Computed values

compound	space group	case	functional	atomic volume [Å³/atom]	observed
TiFeO3	R3c	+2.4% uniaxial strain along [0001]	DFT-PBE	10.5	unstrained TiFeO3 (R-3): volume 10.53 Å³/atom (diffraction)
trigonal Ti₂W₂AlC₃	P3m1	+2% uniaxial strain along [0001]	DFT-PBE	12.2	-
rhombohedral Nb₅Al₂C₃	R-3m	-	SevenNet-l3i5 (machine-learned potential)	14.1	-
quartz-type boron orthophosphate	P3₁21	-	DFT-PBEsol	9.7	volume 9.48 Å³/atom (diffraction)
hexagonal GST225	-	-	optB88-vdW	31.8	-
GaAlN2	Cm	+2% biaxial strain in the (010) plane	CHGNet 0.3.0 (machine-learned potential)	11.4	-
tetragonal Ag₉InSnSb	P4mm	+2.4% uniaxial strain along [110]	DFT-PBE	19.6	-
Co3NiSi4	R3	+1% biaxial strain in the (11-20) plane	DFT-PBEsol	10.8	-
antifluorite dirhodium phosphide	-	-	DFT-PBEsol	13.8	volume 13.85 Å³/atom (diffraction)
monoclinic Na₈Ti₃SnO₁₂	C2	-	DFT-PBEsol	11.2	-
monoclinic TaW₅Mo₂	Pm	-	MACE-MPA-0 (machine-learned potential)	16.2	-
chalcopyrite copper indium selenide	I-42d	-0.75% biaxial strain in the (001) plane	PET-OMat-S+D3(BJ) (machine-learned potential)	24.2	unstrained CuInSe2 (I-42d): volume 24.26 Å³/atom (diffraction)
AgAl	Cmmm	-	DFT-PBE	17.3	AgAl (R-3m): volume 17.18 Å³/atom (diffraction)
trigonal ordered MoSe₀.₅Te₁.₅	P3m1	+1% uniaxial strain along [11-20]	rev-vdW-DF2	24.2	-
rhombohedral Pt₃SSe₅	R3	-3% biaxial strain in the (0001) plane	PBE+D3(BJ)	19.2	-
monoclinic ordered GaP₀.₆₂₅As₀.₃₇₅	Pm	-	revPBE	22.7	-
FeB-type hafnium monosilicide	-	-1% uniaxial strain along [100]	rev-vdW-DF2	17.0	unstrained HfSi (Pnma): volume 16.97 Å³/atom (diffraction)
fcc cobalt metal	-	+1% biaxial strain in the (110) plane	DFT-PBE	11.0	unstrained Co (Fm-3m): volume 11.17 Å³/atom (diffraction)
tetragonal tungsten triselenide	P4/nmm	-	rev-vdW-DF2	34.5	-
InYAl4N6	P3m1	-	PET-MAD-S 1.6 (machine-learned potential)	12.4	-
monoclinic ordered Ge₀.₂₅Si₀.₇₅	Cm	-	GFN1-xTB (tight binding)	24.2	-
cubic ordered NaBr₀.₂₅Cl₀.₇₅	Pm-3m	+1.5% biaxial strain in the (001) plane	revPBE+D3(BJ)	23.5	-
hexagonal cadmium(II) telluride	-	-	DFT-r2SCAN	35.4	CdTe (F-43m): volume 34.01 Å³/atom (diffraction)
NiAs-type SnCu	P63/mmc	-	DFT (LDA)	17.9	volume 19.33 Å³/atom (diffraction)